First-principles data

| Compound | Space group | System | Theory | Result | experiment |
|---|---|---|---|---|---|
| beta-BiI | - | +3.6% biaxial strain in the (100) plane | PET-MAD-S 1.6+D3(BJ) (machine-learned potential) | E(ε) − E(0) 8.162 meV/atom; average in-plane stress (tensile positive) 0.852 GPa | - |
| orthorhombic perovskite SrHfO3 | Pnma | - | MACE-MPA-0 (machine-learned potential) | heat of formation -3.56 eV atom⁻¹ | formation enthalpy = -1784 kJ/mol, or -3.697 eV/atom (298 K, Kubaschewski's thermochemical tables) |